At the HSE level, the (1 1 0) face of Sc₅Ni₄Zn in P4/mmm (4.5 Å thin film) shows a calculated electronic band gap of 0.00 eV. At the DD-PBE0 level, Lu substituting for Ta (site 1 of 2) in BiTaO4 in P-1 (1 in 4) shows a calculated largest spacing between adjacent energy levels near the Fermi level of 2.240 eV and a calculated energy of the lowest unoccupied state relative to the highest occupied state of 2.161 eV. When undoped BiTaO4 (P-1) is measured, the band gap is 3.06 eV (powder, UV-vis diffuse reflectance). According to r2SCAN+SOC, the neutral V_Hf defect in Be₁₇Hf₂ in R3̄m (Be-rich limit, 38-atom supercell) has an energy of formation of 2.56 eV. According to GGA-PBEsol, the (100) surface of Pd7InSb2 in I4/mmm (6.0 Å film) has a surface formation energy of 1.29 J/m2. At the r2SCAN+SOC level, W₃Si₅C₈ in Pm (remark: doubtful: the cell's symmetry or starting geometry may have kept it from a lower structure) shows a DOS within ~0.4 eV of E_F of 0.328 states/eV per atom. At the HISS level, Nb₂MoGa₂ in P4/mbm shows a DOS within ~0.2 eV of E_F of 0.231 states/eV per atom. According to GGA-PBEsol, Ti substituting for Fe in Fe2O3 in R-3c (1 in 16) (remark: doubtful: the cells may be in different spin or electronic states, so their differences needn't come from the stated change) has a DOS within ~0.4 eV of E_F of 0.704 states/eV per atom. At the HSE level, As substituting for C in CN in Pnnm (1 in 16) (remark: doubtful: it includes the strain energy of another functional's geometry) shows a substitutional energy of 7.64 eV. According to PBE0@PBE, the (11-20) surface of Ga3AlAs4 in P3m1 (8.0 Å film) has a calculated electronic band gap of 2.76 eV. In experiments on Ga0.75Al0.25As (alloy, F-43m), the band gap is 1.81 eV (film, 300 K, direct, reflectivity). According to PBEsol+SOC, Ba₂UNiO₆ in Fm3̄m (remark: doubtful) has a net magnetic moment μ of 0.00 Bohr magnetons per atom. At the r²SCAN level, Ti₃As in I4̄ shows a cell length a of 10.16 Å and a c-axis length of 5.073 Å. At the MACE-MPA-0 (machine-learned potential) level, the (110) surface of V2WFe in Fm-3m (4.2 Å film) shows a surface formation energy of 2.59 J/m2. At the GGA-PBEsol level, the (1 1 0) face of TiNb₂Ru₃ in P4/mmm (6.4 Å thin film) shows a surface formation energy of 2.55 J/m2. According to r2SCAN+SOC, Ti₃Ta₂Ru₄Co in P4mm has a DOS within ~0.4 eV of E_F of 0.860 states/eV per atom. According to BEEF-vdW, the neutral Rh_Pd defect in delafossite RhPdO₂ (28-atom supercell, elemental reference states) (remark: doubtful: it includes the strain energy of another functional's geometry) has an energy of formation of 0.37 eV. According to AM05, Sb substituting for Pd in PdSe2 in Pa-3 (1 in 8) (remark: doubtful: it includes the strain energy of another functional's geometry) has a substitutional energy of 1.13 eV.